{"compound": "orthorhombic ZnSiN2", "space_group": "Pna21", "method": "DFT-HSE06", "calculated band-gap energy [eV]": 4.8}
{"compound": "rhombohedral Li11Bi2I5", "space_group": "#160", "method": "DFT-HSE06", "calculated band-gap energy [eV]": 1.9}
{"compound": "ZrIrSb", "space_group": "F-43m", "expt.": "optical gap 1.9 eV (diffuse reflectance)", "method": "evGW0", "calculated band-gap energy [eV]": 1.9}
{"compound": "trigonal Ba3HgCd5P6", "space_group": "#157", "method": "DD-RSH-CAM with spin-orbit coupling", "calculated band-gap energy [eV]": 1.2}
{"compound": "Ni2Te", "space_group": "P-3m1", "method": "r2SCAN+rVV10", "calculated band-gap energy [eV]": 0.0}
{"compound": "orthorhombic CaCoRh2Si2", "space_group": "#65", "method": "DFT-r2SCAN", "calculated band-gap energy [eV]": 0.0}
{"compound": "cubic LaMgAgZn", "space_group": "#216", "method": "DFT-r2SCAN", "calculated band-gap energy [eV]": 0.0}
{"compound": "hexagonal Ge3Sb2O9", "space_group": "#176", "method": "r2SCAN+rVV10", "calculated band-gap energy [eV]": 3.6}
{"compound": "hexagonal RbBeNbO4", "space_group": "#173", "method": "DFT-HSE06", "calculated band-gap energy [eV]": 6.1}
{"compound": "tetragonal TlAgCdTe2", "space_group": "#119", "method": "DFT-HSE06", "calculated band-gap energy [eV]": 1.0}
{"compound": "monoclinic PTeO3F3", "space_group": "#9", "method": "DD-r2SCANH with spin-orbit coupling", "calculated band-gap energy [eV]": 8.3}
{"compound": "trigonal LiBiSe2", "space_group": "#164", "method": "DFT-HSE06", "calculated band-gap energy [eV]": 1.6}
{"compound": "rhombohedral mercuric oxide", "space_group": "#167", "expt.": "HgO (Pnma): band gap 2.2 eV (at an unstated temperature)", "method": "DFT-HSE06", "calculated band-gap energy [eV]": 2.1}
{"compound": "tetragonal gallium tantalate", "space_group": "#88", "expt.": "GaTaO4 (P2/c): band gap 4.61 eV (powder, diffuse reflectance)", "method": "DFT-r2SCAN", "calculated band-gap energy [eV]": 3.8}
{"compound": "Li2Be(CO3)2", "space_group": "P1", "method": "DFT-HSE06", "calculated band-gap energy [eV]": 6.6}
{"compound": "orthorhombic Na3BAs2", "space_group": "#72", "method": "DFT-HSE06", "calculated band-gap energy [eV]": 1.8}
{"compound": "hexagonal LiMgPtP", "space_group": "#186", "method": "DFT-PBE", "calculated band-gap energy [eV]": 0.0}
{"compound": "LiRhO2", "space_group": "Fd-3m", "method": "DFT-HSE06", "calculated band-gap energy [eV]": 3.4}
{"compound": "tetragonal strontium fluoroiodide", "space_group": "#129", "method": "DFT-HSE06", "calculated band-gap energy [eV]": 5.5}
{"compound": "CoPd2Be2", "space_group": "I4/mmm", "method": "DFT-r2SCAN", "calculated band-gap energy [eV]": 0.0}
{"compound": "cubic Nb3Ni", "space_group": "#223", "method": "DFT-r2SCAN", "calculated band-gap energy [eV]": 0.0}
{"compound": "orthorhombic lanthanum tungsten nitride", "space_group": "#33", "expt.": "LaWN3 (R3c): band gap 1.2 eV (powder)", "method": "DFT-r2SCAN", "calculated band-gap energy [eV]": 0.9}
{"compound": "monoclinic AgFeCl5", "space_group": "#11", "method": "r2SCAN+rVV10", "calculated band-gap energy [eV]": 0.6}
{"compound": "orthorhombic BaRh3P3", "space_group": "#69", "method": "r2SCAN+rVV10", "calculated band-gap energy [eV]": 0.0}